Computed values

We ran CHGNet 0.3.0+D3(BJ) (machine-learned potential) on ZnCd3Se4 (I-42m) (under uniaxial strain of -0.8% in the [110] direction) and found that its V/N is 25.0 A^3/atom. We ran DFT (PBEsol) on V2H (I41/amd) and found that its V/N is 9.3 A^3/atom. We ran DFT (PBEsol) on Ca3BN3 (P4/mmm) (+2.25% uniaxial strain along [100]) and found that its V/N is 14.5 A^3/atom. As measured, unstrained Ca3BN3 (P4/mmm) has a volume of 14.78 Å³/atom (diffraction). We ran PET-OMAD-S (machine-learned potential) on TaNbV2O10 (Pm) ((100) in-plane biaxial strain of +2.4%) and found that its V/N is 13.2 A^3/atom. We ran MACE-MPA-0 (machine-learned potential) on hexagonal manganese monotelluride and found that its V/N is 23.9 A^3/atom. Experiment gives it a volume of 25.25 Å³/atom (diffraction). We ran PET-OMAD-S (machine-learned potential) on MgAgAs-type LuAuSn and found that its V/N is 23.6 A^3/atom. In experiments on it, the volume is 23.58 Å³/atom (diffraction). We ran DFT (PBEsol) on PtNi3Ge4 (Pm) (+1.5% biaxial strain in the (100) plane) and found that its V/N is 14.1 A^3/atom. When BaCdBiF (P4/nmm) is calculated with r2SCAN meta-GGA, the V/N is 27.0 A^3/atom. We ran CHGNet 0.3.0 (machine-learned potential) on high-temperature hexagonal CsCuCl3 (P63/mmc) and found that its V/N is 27.9 A^3/atom. Measurements on CsCuCl3 (P6122) find a volume of 26.94 Å³/atom (diffraction). When PrMn6In2Sn4 (P6/mmm) is calculated with DFT (PBE), the V/N is 18.6 A^3/atom. When ZrTiH2 (Pmmm) ((010) in-plane biaxial strain of -2%) is calculated with DFT (PBE), the V/N is 11.3 A^3/atom. When TaCrN2 (P-6m2) is calculated with DFT (PBE) (remark: not the ground state), the V/N is 9.7 A^3/atom. We ran DFT (PBEsol) on Sn2WO5 (C2/m) and found that its V/N is 16.5 A^3/atom. We ran SevenNet-l3i5 (machine-learned potential) on tetragonal calcium titanium trioxide perovskite and found that its V/N is 11.5 A^3/atom. In the lab, it shows a volume of 11.76 Å³/atom (298 K, diffraction). When Co4GeSi (P-6m2) is calculated with MACE-MPA-0 (machine-learned potential), the V/N is 11.3 A^3/atom. We ran PBE+D3(BJ) on W2S3Te (P-3m1) and found that its V/N is 19.0 A^3/atom.